D019 Ni3In; r²SCAN (remark: without LO-TO splitting); highest zone-center phonon frequency: 267 cm-1
LaFeF6 in Fm-3m, #225; r2SCAN+U (remark: has imaginary modes; without LO-TO splitting); highest zone-center phonon frequency: 608 cm-1
Ba2Zn2Ga2Cr7Sn2O22 in P-3m1, #164; r2SCAN+U (remark: without LO-TO splitting); highest zone-center phonon frequency: 754 cm-1
AgCoPO4 in P-1; r2SCAN+U (remark: without LO-TO splitting); highest zone-center phonon frequency: 1125 cm-1
Ag2ZnF8 in P21/c; r²SCAN (remark: without LO-TO splitting); highest zone-center phonon frequency: 628 cm-1
SrAs in P-62m, #189; r2SCAN+rVV10 (remark: without LO-TO splitting); highest zone-center phonon frequency: 238 cm-1
C15 LaRu2; r²SCAN (remark: has imaginary modes; without LO-TO splitting); highest zone-center phonon frequency: 226 cm-1
Bi3AlS6 in Cmc21, #36; r2SCAN+rVV10 (remark: without LO-TO splitting); highest zone-center phonon frequency: 461 cm-1
Ca2BiGaO6 in P21/c, #14; r²SCAN (remark: without LO-TO splitting); highest zone-center phonon frequency: 674 cm-1
(NH4)2VOF4 in Pna21, #33; r2SCAN+U+rVV10 (remark: without LO-TO splitting); highest zone-center phonon frequency: 3456 cm-1
Sr3SnSe4 in P4/mmm, #123; r2SCAN+rVV10 (remark: has imaginary modes; without LO-TO splitting); highest zone-center phonon frequency: 172 cm-1
Ba3Mg2Cu2Sb4 in P-3m1; r2SCAN+rVV10 (remark: without LO-TO splitting); highest zone-center phonon frequency: 258 cm-1
Ba2CaIn2As4 in C2/m; r2SCAN+rVV10 (remark: without LO-TO splitting); highest zone-center phonon frequency: 229 cm-1
CoC4N2H4Cl2 in Cmmm, #65; r2SCAN+rVV10 (remark: has imaginary modes; without LO-TO splitting); highest zone-center phonon frequency: 3244 cm-1
NaSr4B3N6 in Im-3m, #229; r²SCAN (remark: without LO-TO splitting); highest zone-center phonon frequency: 1714 cm-1
K4ZnAs2 in R-3m, #166; r2SCAN+rVV10 (remark: without LO-TO splitting); highest zone-center phonon frequency: 333 cm-1
Y3Cu4Si4 in Immm, #71; r²SCAN (remark: without LO-TO splitting); highest zone-center phonon frequency: 402 cm-1
Bi3ScS6 in R-3, #148; r2SCAN+rVV10 (remark: without LO-TO splitting); highest zone-center phonon frequency: 333 cm-1
Ag3CrF7 in Cm, #8; r2SCAN+U (remark: without LO-TO splitting); highest zone-center phonon frequency: 510 cm-1
BaY2MgO5 in Immm, #71; r²SCAN (remark: without LO-TO splitting); highest zone-center phonon frequency: 827 cm-1
BaRuO3 in P3m1, #156; r²SCAN (remark: without LO-TO splitting); highest zone-center phonon frequency: 667 cm-1; vs measured: BaRuO3 (9-layer polytype, R-3m): highest zone-centre phonon = 625 cm⁻¹ (single crystal, 300 K, Raman scattering)
Ba2Ag2SbP in P-6m2, #187; r2SCAN+rVV10 (remark: without LO-TO splitting); highest zone-center phonon frequency: 178 cm-1
BaMgAsF in P4/nmm; r²SCAN (remark: without LO-TO splitting); highest zone-center phonon frequency: 322 cm-1
orthorhombic Sb2Se3 in Pnma, #62; r2SCAN+rVV10 (remark: without LO-TO splitting); highest zone-center phonon frequency: 236 cm-1; vs measured: highest zone-centre phonon = 213.3 cm⁻¹ (orthorhombic Pbnm, single crystal, Raman spectroscopy)